Calculated properties

According to r2SCAN+rVV10, Rb2CuBr3Cl (space group Amm2) (remark: not the ground state) has a mean atomic volume of 35 A^3/atom. At the DFT (r2SCAN) level, Mg2ZnBi2 (space group No. 156) shows a mean atomic volume of 27 A^3/atom. At the r2SCAN+D3(BJ)-ATM level, BiSbSe3 (space group P21/m) shows a mean atomic volume of 30 A^3/atom. At the OFR2 level, Ba2Mg3In (space group R-3m) shows a mean atomic volume of 31 A^3/atom. According to hybrid DFT (HSE06), RbLuIn2I6 (space group No. 146) has a mean atomic volume of 49 A^3/atom. At the optB88-vdW level, PtTe (space group No. 166) (-1.6% biaxial strain in the (0001) plane) shows a mean atomic volume of 24 A^3/atom. Experiment gives unstrained PtTe (R-3m) a volume of 22.65 Å³/atom (diffraction). At the PET-OMAD-S+D3(BJ) (machine-learned potential) level, LiScI4 (space group No. 10) shows a mean atomic volume of 30 A^3/atom. According to PET-OMat-S (machine-learned potential), Mg3ZnO4 (space group C2/m) (at 3 GPa) has a mean atomic volume of 10 A^3/atom. According to hybrid DFT (HSE06), MoPt3 (space group No. 59) has a mean atomic volume of 15 A^3/atom. According to TM, MgZrIrIn (space group No. 216) (-3% uniaxial strain along [110]) has a mean atomic volume of 18 A^3/atom. At the r2SCAN+SOC level, TiW (space group I4/mmm) shows a mean atomic volume of 16 A^3/atom. At the GFN1-xTB (tight binding) level, CSi7 (space group No. 38) shows a mean atomic volume of 19 A^3/atom. According to DFT-PBEsol, InAl7N5As2P (space group Pm) has a mean atomic volume of 15 A^3/atom. According to r2SCAN+SOC, LaGe5 (space group No. 71) has a mean atomic volume of 21 A^3/atom. According to AM05, KAg3ZrSe4 (space group No. 215) (+0.8% uniaxial strain along [110]) has a mean atomic volume of 29 A^3/atom. According to optB86b-vdW, AuCdI3 (space group No. 12) has a mean atomic volume of 35 A^3/atom. According to PET-OMAD-S (machine-learned potential), AlB4N5 (space group No. 82) (at 2 GPa) has a mean atomic volume of 7 A^3/atom. At the DFT (r2SCAN) level, Hg3Mg4Se7 (space group No. 146) shows a mean atomic volume of 28 A^3/atom. At the SevenNet-l3i5 (machine-learned potential) level, ordered Sr0.5Ca0.5O2 (space group No. 12) (remark: doubtful: it relaxed to a cell whose proportions differ from the given one's by over 8%) shows a mean atomic volume of 14 A^3/atom. At the LAK level, ordered K2S0.5Se0.5 (space group No. 123) shows a mean atomic volume of 36 A^3/atom. According to DFT (LDA), PbSnSe2 (space group No. 123) (+0.8% biaxial strain in the (001) plane) has a mean atomic volume of 27 A^3/atom. According to DFT (LDA), CdInPS (space group No. 160) has a mean atomic volume of 25 A^3/atom. According to hybrid DFT (HSE06), chalcopyrite ZnSiN2 (+2% biaxial strain in the (110) plane) has a mean atomic volume of 11 A^3/atom. According to DFT (r2SCAN), Sn2Ge2S3Se (space group Cm) (-2% biaxial strain in the (001) plane) (remark: doubtful: it relaxed to a cell whose proportions differ from the given one's by over 8%) has a mean atomic volume of 24 A^3/atom.